With r²SCAN, we obtain for rhombohedral potassium silver fluoride (KAgF₂) (R3̄m, No. 166) a calculated direct gap Eg,dir of 3.812 eV.
With ωB97X, we obtain for trigonal zirconium palladium oxide (ZrPd₂O₆) (P3̄1m, No. 162) ([11̄00] axis strained uniaxially by +1%) a calculated direct gap Eg,dir of 7.729 eV.
Calculations on tetragonal Al₂InP₂As (I4̄m2, No. 119) (ε = -3.6% along [110], all other strain components zero) with HSEsol yield a calculated direct gap Eg,dir of 2.335 eV.
With GGA-PBEsol, we obtain for orthorhombic cesium titanium selenide (Cs₂TiSe₃) (Cmcm, No. 63) a calculated direct gap Eg,dir of 0.754 eV.
Calculations on trigonal RhK₂O₂F (P3̄m1, No. 164) with B3LYP yield a calculated direct gap Eg,dir of 3.968 eV.
With rSCAN, we obtain for 3C-SiC (F4̄3m, No. 216) (under biaxial strain of +0.5% in the (110) plane) a calculated direct gap Eg,dir of 5.009 eV. In experiments on unstrained SiC (3C, F-43m), the smallest direct gap is 5.8 eV (X5v-X1c critical point transition, assigned with band calculation, reflectivity).
Calculations on orthorhombic cesium rubidium gold fluoride (CsRb₂AuF₄) (Imm2, No. 44) with GGA-PBEsol yield a calculated direct gap Eg,dir of 1.093 eV.
With DD-RSH-CAM, we obtain for tetragonal ordered K₀.₅Na₀.₅LiS (P4mm, No. 99) a calculated direct gap Eg,dir of 4.662 eV.
With PBE0, we obtain for hexagonal ordered W₀.₇₅Mo₀.₂₅Se₂ (P6̄m2, No. 187) (under biaxial strain of +2.4% in the (0001) plane) a calculated direct gap Eg,dir of 2.184 eV.
Calculations on trigonal SnGe₃Si₈ (P3m1, No. 156) with rev-vdW-DF2 (remark: doubtful: the gap is so narrow that the bands may be crossed or inverted) yield a calculated direct gap Eg,dir of 0.410 eV.
With HSE, we obtain for cubic ordered Hg₀.₂₅Zn₀.₇₅Se (P4̄3m, No. 215) (in the HgZn₃S₄ lattice) a calculated direct gap Eg,dir of 2.095 eV.
Calculations on tetragonal InBN₂ (I4̄2d, No. 122) with GW (G0W0@r²SCAN) yield a calculated direct gap Eg,dir of 3.000 eV.
With HSE, we obtain for monoclinic lead magnesium tin selenide (Pb₂MgSnSe₄) (P2/m, No. 10) a calculated direct gap Eg,dir of 0.234 eV.
With r²SCAN+D3(BJ), we obtain for tetragonal copper aluminum selenide (CuAlSe₂) (P4₂/m, No. 84) a calculated direct gap Eg,dir of 3.072 eV. Experimentally, CuAlSe2 (I-42d) has a band gap of 2.67 eV (295 K).
Calculations on vacancy-ordered double perovskite Cs2PbCl6 (Fm-3m) (on the lattice of Cs2GeCl6) with GW (G0W0@r²SCAN) yield a calculated direct gap Eg,dir of 3.559 eV.
With DFT-LDA, we obtain for stibnite Sb2S3 (Pnma) (+1.5% biaxial strain in the (001) plane) a calculated direct gap Eg,dir of 1.026 eV. Experimentally, unstrained Sb2S3 (Pnma) has a smallest direct gap of 1.72 eV (single crystal, direct, optical absorption).
With DFT-LDA, we obtain for chalcopyrite AlCuS₂ a calculated direct gap Eg,dir of 1.814 eV. In experiments on AlCuS2 (I-42d), the band gap is 3.35 eV.
With r²SCAN+SOC, we obtain for monoclinic ordered PbSe₀.₅S₀.₂₅Te₀.₂₅ (Cm, No. 8) ([001] axis strained uniaxially by -1%) (remark: doubtful: the gap is so narrow that the bands may be crossed or inverted) a calculated direct gap Eg,dir of 0.183 eV.
With DD-r²SCANH, we obtain for rhombohedral ordered In₀.₅Al₀.₅P₀.₇₅As₀.₂₅ (R3m, No. 160) (under biaxial strain of +1.5% in the (0001) plane) a calculated direct gap Eg,dir of 1.874 eV.
With evGW0@r²SCAN, we obtain for Ga2TeS (P-3m1) (+6.75% shear strain between [1-100] and [0001]) a calculated direct gap Eg,dir of 1.777 eV.
Calculations on InAsO4 (Cmmm) with ωB97X yield a calculated direct gap Eg,dir of 6.882 eV.
With r²SCAN+rVV10, we obtain for tetragonal silver gallium telluride (AgGa₅Te₈) (P4̄2m, No. 111) a calculated direct gap Eg,dir of 0.671 eV.
Calculations on orthorhombic ordered Mg₀.₄Zn₀.₆Se₀.₈Te₀.₂ (Imm2, No. 44) with r²SCAN yield a calculated direct gap Eg,dir of 1.885 eV.
Calculations on monoclinic Zn₆S₅Te (Cm, No. 8) ([010] axis strained uniaxially by +1%) with HSE yield a calculated direct gap Eg,dir of 1.878 eV, an energy difference ΔE with respect to the unstrained lattice of 0.582 meV atom⁻¹ and a stress along the uniaxial loading direction (positive for tension) of 0.869 GPa.